Simulation summary

HISS+SOC run on Ag1 Br4 In1 [I4̄, No. 82], at 3 GPa finished: lowest Γ-point phonon frequency excluding acoustic modes (imaginary reported as negative) = 36.81 cm⁻¹
GAM run on Bi1 O4 Ta1 [I4₁/a, No. 88] finished: ΔHf = -1.95 eV atom⁻¹
r2SCAN run on F6 Hf1 Li1 Na1 [P312, No. 149] (remark: doubtful) finished: harmonic mean of the directional hole effective masses = 2.389 m_e
r2SCAN run on La6SbAs2Te3 [C2/m] finished: average distance d_avg from As to the 6 nearest atoms = 3.167 Å, average distance d_avg from Sb to the 6 nearest atoms = 3.274 Å
HSE06 run on Ge2 Pb1 Si2 [R3m, No. 160] finished: volume per atom = 24.8 A^3/atom
HSE06 run on TaRhRuCu [F-43m] finished: bulk modulus B0 = 250 GPa
HSE06 run on Au2 In1 Y3 [P4/mmm, No. 123] finished: volume per atom = 24.4 A^3/atom
rev-vdW-DF2 run on P1 Sn1 [R3m, No. 160] finished: ΔHf = 0.05 eV atom⁻¹
rVV10 run on Ge2 S1 Te3 [Cm, No. 8] finished: lowest Γ-point phonon frequency excluding acoustic modes (imaginary reported as negative) = 45.07 cm⁻¹
MS0 run on Mo2 S1 Se2 Te1 [R3m, No. 160], +1.2% (0001) biaxial strain finished: calculated direct band gap = 0.526 eV
r²SCAN+SOC run on Ag1 Au3 [Pmm2, No. 25] finished: DOS near EF (about ±0.2 eV) = 0.325 states/eV per atom, mean carrier speed at the Fermi energy = 10.31 10⁵ m/s
PET-OMAD-S (machine-learned potential) run on C2 Ca1 Cd1 N4 [R3̄m, No. 166], 1/1 SL finished: elastic constant C44 = 7.23 GPa, Poisson's ratio (Hill) = 0.391, aggregate compressional wave velocity VP = 5.512 km/s, S-wave velocity of the polycrystalline material = 2.331 km/s, ΘD (elastic) = 328.5 K
SCAN+rVV10 run on zincblende CdS [F4̄3m, No. 216] finished: volume per atom = 25.0 A^3/atom; vs experiment: volume 24.81 Å³/atom (diffraction)
r2SCAN run on In1 Mg1 Zn6 [P6̄m2, No. 187], same cell size and shape as MgCu₆In finished: average nearest-neighbour interatomic distance = 2.601 Å, mean bond length between the Zn site and its 12 nearest neighbours = 2.662 Å
PET-OMat-S (machine-learned potential) run on C2 Sc3 [R3̄m, No. 166] (remark: without LO-TO splitting) finished: ω_max(Γ) = 574 cm⁻¹
PBEsol run on Al1 B1 Ga4 N6 [R3, No. 146], [0001] axis strained uniaxially by -1% finished: static dielectric constant ε0 = 10.3